| Formula | Symmetry | System | experiment | Theory | Mean atomic volume [Å³ per atom] |
|---|---|---|---|---|---|
| TiWGeSi3 | P4mm | - | - | r2SCAN | 14.1 |
| Hg₂Zn₃S₅ | R3m, #160 | [112̄0] axis strained uniaxially by +1% | - | r2SCAN | 22.1 |
| LaPtSi | I41md | -1% biaxial strain in the (001) plane | - | LDA | 21.0 |
| MgNiP | I4/mmm | - | - | LDA | 13.5 |
| Sc₄AsSe₃ | Cmmm, #65 | biaxially strained by +3% in the (001) plane | - | r2SCAN | 21.3 |
| Sn₅Se₄Te | I4/mmm, #139 | - | - | LDA | 26.7 |
| RhAsSe | P2₁3, #198 | - | - | r2SCAN+D3(BJ)-ATM | 17.5 |
| MgGaAl | I4mm, #107 | - | - | rev-vdW-DF2 | 18.6 |
| TiWAl | Fmm2, #42 | - | - | HISS | 15.7 |
| ZrV4Mo | F-43m | - | - | PBEsol | 14.9 |
| Mg₂CaBN₃ | P6₃/mmc, #194 | biaxially strained by -1.5% in the (0001) plane | - | HSE06 | 14.0 |
| Sr5OSe4 | I4/mmm | at 1 GPa | - | PET-MAD-S 1.6 (machine-learned potential) | 27.8 |
| Si₄C₃Ge | I4̄2m, #121 | at 5 GPa | - | TM | 12.0 |
| In₅NP₄ | Imm2, #44 | - | - | r2SCAN | 23.4 |
| YScCuIn | F4̄3m, #216 | - | - | r2SCAN | 22.0 |
| Cs₄H₄TeSSe₂ | Cm, #8 | - | - | r2SCAN | 35.2 |
| In₂AlNSb₂ | I4̄m2, #119 | - | - | r2SCAN | 25.6 |
| CsK₂ScP₂O₈ | P3̄m1, #164 | - | volume = 14.72 Å³/atom (293 K, diffraction) | PET-OMAD-S (machine-learned potential) | 14.6 |
| YGa₂AlN₄ | I4̄, #82 | - | - | PET-MAD-S 1.6+D3(BJ) (machine-learned potential) | 12.4 |
| B2 CoFe | Pm3̄m, #221 | biaxially strained by -2% in the (111) plane | unstrained CoFe (Pm-3m): volume = 11.66 Å³/atom (diffraction) | r2SCAN | 11.1 |
| TaVCN | Imm2, #44 | - | - | r2SCAN | 10.0 |
| SrAgSi₃ | I4mm, #107 | biaxially strained by +2.4% in the (110) plane | - | PBEsol | 19.7 |
| B₇P₂As₃Sb₂ | R3m, #160 | - | - | CAM-B3LYP | 14.3 |
| KAuGe₂ | P4/mmm, #123 | - | - | HSE06 | 45.2 |